Computed values

Formula  Symmetry  Case  Functional  Remark  Calculated direct band gap [eV]  measured
InO6ScZn3  R3m  -  DSH  -  3.723  -
In5GaAl2O12  P1  +1% biaxial strain in the (100) plane  hybrid DFT (HSE06)  -  3.556  -
K4SiGeAs4  I222  -  MS2  -  1.464  -
AlN4Sc2Y  R3m  -  DFT-PBEsol  doubtful: the gap is so narrow that the bands may be crossed or inverted  1.237  -
S3SeSnSr2  Ama2  -  hybrid DFT (HSE06)  -  3.376  -
Cd2HfO6Sn  R3  (0001) in-plane biaxial strain of +3%  LC-ωPBE  -  8.731  -
SZn  P3m1  -  MVS  -  3.370  SZn (sphalerite, F-43m): band gap 3.6 eV (at Γ)
ordered Ge0.75Si0.25  R3m  -  GW (G0W0@HSE06)  -  1.338  -
BeSeTeZn  R3m  -  hybrid DFT (HSE06)  -  2.436  -
PdPtS8Sn2  P-1  (100) in-plane biaxial strain of +2.4%  optB88-vdW  -  0.931  -
InS  Pnnm  -0.8% biaxial strain in the (001) plane  PBEsol+D3(BJ)  doubtful: the result may owe much to the strain of another method's geometry  1.617  unstrained InS (Pnnm): smallest direct gap 2.44 eV (single crystal, 300 K, optical measurements)
Mg2HgZn5Se8  P3m1  -  GW (G0W0@PBEsol)  -  1.326  -
Y2SiMoO8  I-4  -1.2% biaxial strain in the (001) plane  DFT (r2SCAN)  -  2.812  -
ordered Mg0.5Hg0.25Zn0.25S  P3m1  under 4 GPa  hybrid DFT (HSE06)  -  2.288  -
S2Sc2Te  Immm  (100) in-plane biaxial strain of +3%  evGW0@PBEsol  -  2.746  -
ordered In0.25Al0.75Sb  P-43m  under 3 GPa  hybrid DFT (HSE06)  -  1.482  -